Computed values

Crystal, Symmetry, Method, Formation energy [eV/atom], observed
Magnéli phase V₅O₉, -, r2SCAN+U, -2.50, "formation enthalpy -3393 kJ/mol (powder, 298.15 K, combustion calorimetry)"
Bi2Te3, P21/m, r2SCAN+rVV10, -0.23, Bi2Te3 (R-3m): formation enthalpy -78.24 kJ/mol (298 K)
orthorhombic Co₂Ge, "Pnma, no. 62", r²SCAN, 0.01, -
orthorhombic Rb₃(CO₃)₂, "Pnnm, no. 58", r²SCAN, -1.70, -
monoclinic Au₆InAl₂, "C2/c, no. 15", r2SCAN+rVV10, -0.24, -
cubic PdZn₃, "Pm3̄m, no. 221", r²SCAN, -0.35, -
orthorhombic HfIr₂, "Cmmm, no. 65", GGA-PBEsol, -0.84, -
rhombohedral KGdS₂, "R3̄m, no. 166", r²SCAN, -2.15, -
monoclinic SrErF₅, "P2₁/c, no. 14", r2SCAN+rVV10, -4.43, -
tetragonal Ca₃Ti₂O₇, "I4/mmm, no. 139", r²SCAN, -3.38, Ca3Ti2O7 (Cmc21): formation enthalpy -3950.5 kJ/mol (298 K)
antiperovskite MgCo₃C, "Pm3̄m, no. 221", r²SCAN, 0.05, -
trigonal InCrTeO₆, "P321, no. 150", r2SCAN+U+rVV10, -1.80, -
monoclinic NaLa₂TaO₆, "P2₁/c, no. 14", r2SCAN+rVV10, -3.42, -
Sr2Pt7AlAs3, I-4m2, r²SCAN, -0.85, -
tetragonal MnFe₄Al₃, "P4/mmm, no. 123", r²SCAN, -0.14, -
monoclinic NaMnCl₄, "C2/c, no. 15", r2SCAN+rVV10, -1.65, -